{"formula": "Sr2Bi2O4BrCl", "sg": "Amm2, No. 38", "case": "(001)-plane biaxial strain: -2.25%", "xc": "DFT (PBE)", "volume per atom [A^3/atom]": 21.0}
{"formula": "cubic strontium titanate", "case": "(111)-plane biaxial strain: -4.5%", "xc": "rigid-ion Morse (force field)", "volume per atom [A^3/atom]": 11.3, "observed": "unstrained SrTiO3 (Pm-3m): volume = 11.85 Å³/atom (diffraction)"}
{"formula": "HfMoAs4", "sg": "Cm, No. 8", "xc": "PET-OMat-S (machine-learned potential)", "volume per atom [A^3/atom]": 18.5}
{"formula": "ScNbSi2", "sg": "Pmn2_1, No. 31", "xc": "DFT (PBE)", "volume per atom [A^3/atom]": 16.6}
{"formula": "W2CSi", "sg": "R-3m", "xc": "PET-OMat-S (machine-learned potential)", "volume per atom [A^3/atom]": 13.1}
{"formula": "Si", "sg": "Pm-3m", "case": "at 5 GPa", "xc": "DFT-LDA", "volume per atom [A^3/atom]": 15.1, "observed": "Si (Fd-3m) at ambient pressure: volume = 20.02 Å³/atom (298 K, diffraction)"}
{"formula": "Cd3ZnS4", "sg": "P-43m, No. 215", "xc": "DFT (PBEsol)", "volume per atom [A^3/atom]": 23.2}
{"formula": "LaCa", "sg": "P4/mmm, No. 123", "xc": "DFT (PBE)", "volume per atom [A^3/atom]": 39.3}